DFT results

ZnBe2CrN4 (Pmn21, no. 31) was studied in G0W0 from r2SCAN, where its smallest direct energy gap from single-shot GW with r²SCAN orbitals and eigenvalues equals 2.64 eV and its ΔEg (direct minus fundamental, G0W0 from r²SCAN) equals 0.14 eV. Within G0W0 from r2SCAN, BaLu2S4 (Cmcm, no. 63) (start: r²SCAN) is found to have a smallest direct energy gap from single-shot GW with r²SCAN orbitals and eigenvalues of 2.97 eV and a ΔEg (direct minus fundamental, G0W0 from r²SCAN) of 0.32 eV. Within G0W0 from r2SCAN, N-phase NaNbO3 is found to have a smallest direct energy gap from single-shot GW with r²SCAN orbitals and eigenvalues of 4.63 eV and a ΔEg (direct minus fundamental, G0W0 from r²SCAN) of 0.00 eV. Experiment gives NaNbO3 (Pbcm) a smallest direct gap of 4.45 eV (295 K, spectroscopic ellipsometry). pentahydrite (MgSO4·5H2O) was studied in G0W0 from r2SCAN, where its smallest direct energy gap from single-shot GW with r²SCAN orbitals and eigenvalues equals 9.46 eV and its ΔEg (direct minus fundamental, G0W0 from r²SCAN) equals 0.07 eV. Within G0W0 from r2SCAN, GaNbO4 (P-421m) is found to have a smallest direct energy gap from single-shot GW with r²SCAN orbitals and eigenvalues of 3.64 eV and a ΔEg (direct minus fundamental, G0W0 from r²SCAN) of 0.00 eV. KBa2Al2F11 (I4/mmm) was studied in G0W0 from r2SCAN, where its smallest direct energy gap from single-shot GW with r²SCAN orbitals and eigenvalues equals 12.07 eV and its ΔEg (direct minus fundamental, G0W0 from r²SCAN) equals 0.00 eV. RbNa2LiBe2F8 (P-3m1) was studied in G0W0 from r2SCAN, where its smallest direct energy gap from single-shot GW with r²SCAN orbitals and eigenvalues equals 12.44 eV and its ΔEg (direct minus fundamental, G0W0 from r²SCAN) equals 0.05 eV. Within G0W0 from r2SCAN, rock-salt RbBr (start: r²SCAN) is found to have a smallest direct energy gap from single-shot GW with r²SCAN orbitals and eigenvalues of 7.41 eV and a ΔEg (direct minus fundamental, G0W0 from r²SCAN) of 0.00 eV. Measurements on it find a band gap of 7.2 eV.